Ca2MgSbBi (Cmc21) by HSE06 → calculated widest gap in the density of states around E_F 0.837 eV, calculated E_gap (HOMO-LUMO) 0.837 eV
Bi3ScS6 (P21/m), neutral vacancy on the bismuth sublattice (V(Bi)) (site 1 of 3), 40-atom host supercell by rev-vdW-DF2 → calculated widest gap in the density of states around E_F 0.934 eV, calculated E_gap (HOMO-LUMO) 0.000 eV
BaZrO3 (I4/mcm), Y substituting for Zr, 1 in 8 by r2SCAN+rVV10 → calculated widest gap in the density of states around E_F 3.871 eV, calculated E_gap (HOMO-LUMO) 0.000 eV; vs measured: undoped BaZrO3 (Pm-3m): band gap = 4.93 eV (powder, diffuse reflectance)
tetragonal platinum(II) sulfide by optB86b-vdW → calculated widest gap in the density of states around E_F 0.397 eV, calculated E_gap (HOMO-LUMO) 0.397 eV; vs measured: optical gap = 0.8 eV (298 K)
Cd2MgTe3 (P21) by LDA → calculated widest gap in the density of states around E_F 1.034 eV, calculated E_gap (HOMO-LUMO) 1.034 eV
Hg2Zn4S3Se3 (P3m1) by HSE06 → calculated widest gap in the density of states around E_F 1.502 eV, calculated E_gap (HOMO-LUMO) 1.502 eV
ScTaO4 (scandium tantalate) (P2/m), neutral vacancy on the tantalum sublattice (V(Ta)), 24-atom host supercell by r2SCAN+D3(BJ) (remark: doubtful: the cell, or its vacuum, may be too small for this result) → calculated widest gap in the density of states around E_F 2.746 eV, calculated E_gap (HOMO-LUMO) 1.297 eV
AlSc3Y2N6 (Pm), neutral vacancy on the yttrium sublattice (V(Y)) (site 1 of 2), 24-atom host supercell by PBEsol → calculated widest gap in the density of states around E_F 0.778 eV, calculated E_gap (HOMO-LUMO) 0.000 eV
SrGeP2 (I-42d) by PBEsol → calculated widest gap in the density of states around E_F 0.474 eV, calculated E_gap (HOMO-LUMO) 0.474 eV
K2NiF4-type dicalcium silicate, lead on the silicon site (Pb(Si)), sublattice concentration 1/5 by DD-r2SCANH → calculated widest gap in the density of states around E_F 6.493 eV, calculated E_gap (HOMO-LUMO) 6.493 eV
ZnSnCdO3 (P21/m) by r2SCAN+D3(BJ)-ATM → calculated widest gap in the density of states around E_F 1.008 eV, calculated E_gap (HOMO-LUMO) 1.008 eV
hexagonal GST-147 by mBEEF → calculated widest gap in the density of states around E_F 0.323 eV, calculated E_gap (HOMO-LUMO) 0.323 eV; vs measured: GeSb4Te7 (amorphous): optical gap = 0.5 eV (film, optical transmission)
FrLiHgS2 (I-4m2) by HSE06 → calculated widest gap in the density of states around E_F 2.066 eV, calculated E_gap (HOMO-LUMO) 2.066 eV
zinc blende indium phosphide by GW (G₀W₀@r2SCAN) → calculated widest gap in the density of states around E_F 1.331 eV, calculated E_gap (HOMO-LUMO) 1.331 eV; vs measured: band gap = 1.3 eV (300 K)
Cs2NaMnH6 (P-3m1) by HSE06 (remark: doubtful) → calculated widest gap in the density of states around E_F 2.197 eV
GeS2 (germanium disulfide) (Fdd2), boron on the germanium site (B(Ge)) (site 1 of 2), sublattice concentration 1/12 by ωB97X (remark: doubtful) → calculated widest gap in the density of states around E_F 6.756 eV, calculated E_gap (HOMO-LUMO) 6.756 eV; vs measured: undoped GeS2 (phase not stated): band gap = 3.4 eV
SnGeSi2O8 (P-4), H substituting for O (next to 1 Si), 1 in 16 by DSH (remark: doubtful) → calculated widest gap in the density of states around E_F 4.091 eV
In2YKCl6 (R3), neutral vacancy on the chlorine sublattice (V(Cl)) (site 2 of 2), 30-atom host supercell by PBEsol → calculated widest gap in the density of states around E_F 1.957 eV, calculated E_gap (HOMO-LUMO) 0.418 eV
Sr2ZnO3 (C2/c), Ga substituting for Zn, 1 in 4 by HSE06 → calculated widest gap in the density of states around E_F 3.124 eV, calculated E_gap (HOMO-LUMO) 0.000 eV
SnPb2S2Te (P-3m1), neutral tellurium-on-sulfur antisite (Te(S)), 24-atom host supercell by r2SCAN → calculated widest gap in the density of states around E_F 0.469 eV, calculated E_gap (HOMO-LUMO) 0.469 eV
InGa4P2As3 (I-4m2), neutral Li interstitial, 50-atom cell by r2SCAN → calculated widest gap in the density of states around E_F 1.080 eV, calculated E_gap (HOMO-LUMO) 0.000 eV
MnRb2F5 (P4/mmm), titanium on the manganese site (Ti(Mn)), sublattice concentration 1/4 by r2SCAN+rVV10 → calculated widest gap in the density of states around E_F 1.304 eV, calculated E_gap (HOMO-LUMO) 0.000 eV
InGa5P2As4 (Pmm2) by DD-PBE0 → calculated widest gap in the density of states around E_F 1.009 eV, calculated E_gap (HOMO-LUMO) 1.009 eV
V2AgScO7 (C2), tungsten on the vanadium site (W(V)), sublattice concentration 1/6 by HSE06 → calculated widest gap in the density of states around E_F 2.193 eV, calculated E_gap (HOMO-LUMO) 2.193 eV, net μ_spin per cell 1 μB, maximum atom-resolved spin moment 0.760 μB
TaLaBa2O6 (R-3), strontium on the tantalum site (Sr(Ta)), sublattice concentration 1/4 by HSE06 → calculated widest gap in the density of states around E_F 3.072 eV, net μ_spin per cell 3 μB, maximum atom-resolved spin moment 0.410 μB
BaSi4O9 (P-6c2), Te substituting for Si (6-fold site), 1 in 8 by GW (G₀W₀@HSE06) → calculated widest gap in the density of states around E_F 5.838 eV, calculated E_gap (HOMO-LUMO) 5.838 eV
delafossite CuInO2 (R-3m) by B3PW91 → calculated widest gap in the density of states around E_F 2.069 eV, calculated E_gap (HOMO-LUMO) 2.069 eV
TaBiBa2O6 (R-3) by HSE06 → calculated widest gap in the density of states around E_F 3.617 eV, calculated E_gap (HOMO-LUMO) 3.617 eV; vs measured: TaBiBa2O6 (R-3): band gap = 3.2 eV (film, 40 nm, optical absorption)
SrBaNCl (R3m), lanthanum on the strontium site (La(Sr)), sublattice concentration 1/7 by AM05 → calculated widest gap in the density of states around E_F 1.561 eV, calculated E_gap (HOMO-LUMO) 0.000 eV
Bi6PbPtI12 (R-3) by HSE06+D3(BJ) → calculated widest gap in the density of states around E_F 1.778 eV, calculated E_gap (HOMO-LUMO) 1.778 eV
GaIn3P2As2 (Fmm2), tin on the arsenic site (Sn(As)), sublattice concentration 1/8 by r2SCAN → calculated widest gap in the density of states around E_F 0.205 eV, calculated E_gap (HOMO-LUMO) 0.000 eV
ferroelectric LiTaO3 (R3c), Bi substituting for Li, 12.5% Bi by HSE06 (remark: doubtful: the moment doesn't fit the electron count, so bands are partly filled on this k-mesh) → calculated widest gap in the density of states around E_F 4.027 eV, calculated E_gap (HOMO-LUMO) 0.000 eV, net μ_spin per cell 0.750 μB, maximum atom-resolved spin moment 0.150 μB; vs measured: undoped LiTaO3 (R3c): band gap = 4.7 eV